DFT results

According to HSE, Sc2TeO6 (P321) has an atomic volume of 11.8 Å3/atom.
At the r²SCAN level, Dy2InTe (P4/mmm) shows an atomic volume of 27.1 Å3/atom.
At the r²SCAN+rVV10 level, SmInS3 (Pnma) shows an atomic volume of 20.9 Å3/atom.
At the r²SCAN level, cubic Be26 Bi1 Se27 (F4̄3m) shows an atomic volume of 17.9 Å3/atom.
At the r²SCAN level, NdIrIn2 (Cmcm) shows an atomic volume of 22.8 Å3/atom.
According to r²SCANh, monoclinic Ba7 Cd1 O32 Sn12 (Cm) has an atomic volume of 15.9 Å3/atom.
At the optB86b-vdW level, tetragonal Br1 F2 I1 Pb2 (P4mm) shows an atomic volume of 24.2 Å3/atom.
At the r²SCAN level, rhombohedral Dy5 S4 (R3̄m) shows an atomic volume of 22.5 Å3/atom.
According to r²SCAN, tetragonal La1 Na1 O4 Ti1 (P4/nmm) has an atomic volume of 13.2 Å3/atom.
According to r²SCAN, SrCaGe (Pnma) has an atomic volume of 30.5 Å3/atom. When it is measured, the volume is 30.77 Å³/atom (diffraction).
At the r²SCAN level, rhombohedral Ca1 F6 Ni1 (R3̄) shows an atomic volume of 12.8 Å3/atom.
According to r²SCAN, B27 hafnium monoboride has an atomic volume of 12.9 Å3/atom.
At the r²SCAN level, monoclinic HfSb₂ (hafnium diantimonide) (C2/m) shows an atomic volume of 25.0 Å3/atom. As measured, HfSb2 (Pnnm) has a volume of 24.00 Å³/atom (diffraction).
According to r²SCAN, triclinic Cu2 O4 W1 (P1̄) has an atomic volume of 12.5 Å3/atom. In the lab, Cu2 O4 W1 (P1) shows a volume of 12.58 Å³/atom (diffraction).
According to r²SCAN+rVV10, Sr3Hf2O7 (Pbcn) has an atomic volume of 14.4 Å3/atom.
According to r²SCAN+U+rVV10, rhombohedral Cl4 Mn1 Zn1 (R3̄m) has an atomic volume of 21.8 Å3/atom.